First-principles data

CaCeO₃ (Pnma, no. 62) by DFT-r2SCAN → volume 14.8 Å³ per atom
RbMo₃O₈ (P3̄m1, no. 164) by DFT-HSE06 → formation energy -2.00 eV per atom
ScBe₂ (P6₃/mmc, no. 194) by rev-vdW-DF2 → volume 12.7 Å³ per atom
Y2FeAl3 (R-3m) by DFT-r2SCAN → density 4.48 g/cm³, energy above competing phases 25 meV/atom, cohesive energy 4.37 eV/atom, states at Fermi level 0.77 per eV per atom
Pb₂MgF₆ (Imm2, no. 44) by DFT-HSE06 → formation energy -2.81 eV per atom
Ca₃As₄ (Ibam, no. 72) by DFT-r2SCAN → density 4.04 g/cm³, energy above competing phases 17 meV/atom, cohesive energy 3.63 eV/atom
TiMnP (Pnma, no. 62), double counting: fixed, kelvin: 600 by PBEsol+DMFT at 600 K with a fixed double counting → magnetic ions' share of the states at the poorer edge of the gap by DMFT, taken as 0 if there is no gap or a wide band sets it 0.0 %, mean lasting moment of the Mn atoms by DMFT 1.5 μB
rubidium oxide (Rb₂O) (P4/nmm, no. 129) by DFT-r2SCAN → volume 24.9 Å³ per atom; vs expt.: Rb2O (Fm-3m): volume = 25.52 Å³/atom (diffraction)
Gd₂B₄C (Immm, no. 71) by DFT-r2SCAN → volume 11.9 Å³ per atom
SrFeReN₄ (P4̄2c, no. 112) by DFT-r2SCAN → volume 15.1 Å³ per atom
SrCu₂ (P6/mmm, no. 191) by PET-OMAD, Reuss's bound at 300 K, on a structure that the potential relaxed and DFT didn't → Reuss bulk modulus at 300 K by a learned potential 37.9 GPa
Mg₃B₂N₄ (Ibam, no. 72) by DFT-r2SCAN → magnetic moment 0.00 μB per atom
KAlTe₂ (I4/mcm, no. 140) by DFT-HSE06 → computed band gap 2.43 eV
AgBiF5 (C2/c) by r2SCAN+D4 → density 5.58 g/cm³
La₃Y₂NiPb₃ (P6₃/mcm, no. 193) by DFT-PBE → density 7.78 g/cm³, energy above competing phases 52 meV/atom, cohesive energy 4.38 eV/atom, states at Fermi level 1.13 per eV per atom
baryte (barium sulfate) by a learned potential → height above the crystal of the lowest other structure that a search finds, as a learned potential, and not DFT, relaxes both 37 meV per atom
Bi₂Si₂O₇ (P1̄, no. 2), gap: HSE06, wavelength: 589, thickness: 500 by an independent-particle absorption spectrum (r2SCAN, shifted to HSE06's gap) → computed height of the onset of absorption above the band gap 0.25 eV, refractive index at 589 nm 2.00, birefringence at 589 nm 0.051
Ra(PF₆)₂ (C2, no. 5) by r2SCAN+rVV10 → computed least direct gap 8.59 eV
Co₂TiIn (Fm3̄m, no. 225) by DFT-r2SCAN → magnetic moment 0.00 μB per atom
RaB₃O₅Cl (P4̄2₁m, no. 113) by DFT-HSE06 → computed least direct gap 5.60 eV
MgMn₃Te₄ (P6₃/mmc, no. 194) by DFT-r2SCAN → volume 25.0 Å³ per atom
IrTeBr (Pmmn) by DFT-HSE06 → computed band gap 0.17 eV
strontianite (SrCO3) (Pnma) by r2SCAN+rVV10 → magnetic moment 0.00 μB per atom
brannerite-type zinc metavanadate (C2/m, no. 12) by r2SCAN+U → volume 11.1 Å³ per atom; vs expt.: ZnV2O6 (C2): volume = 11.07 Å³/atom (diffraction)
CuBS₂ (C222, no. 21) by DFT-r2SCAN → volume 14.1 Å³ per atom
NaLiO (P4/nmm, no. 129) by DFT-r2SCAN → density 2.57 g/cm³, energy above competing phases 8 meV/atom, cohesive energy 3.49 eV/atom
Ca₆YIr₂ (C2/c, no. 15) by DFT-PBE → volume 31.0 Å³ per atom
cobalt aluminate spinel by DFT-r2SCAN → shear modulus 98.6 GPa, Young's modulus 256 GPa; vs expt.: Young's modulus = 285 GPa (ceramic, 298 K, extrapolated to zero porosity)
PHF2 (Cmc21) by r2SCAN+rVV10 → volume 14.4 Å³ per atom
Sr₂BiScO₆ (P2₁/c, no. 14) by DFT-r2SCAN → magnetic moment 0.00 μB per atom
CaMgZnN₂ (P3m1, no. 156) by DFT-HSE06 → computed least direct gap 2.39 eV; vs expt.: CaMgZnN2 (alloy, P-3m1): band gap = 2.45 eV (300 K, band-to-band photoluminescence peak)
Ca₃Ni₄Ga₄ (I4̄3m, no. 217) by DFT-PBE → magnetic moment 0.00 μB per atom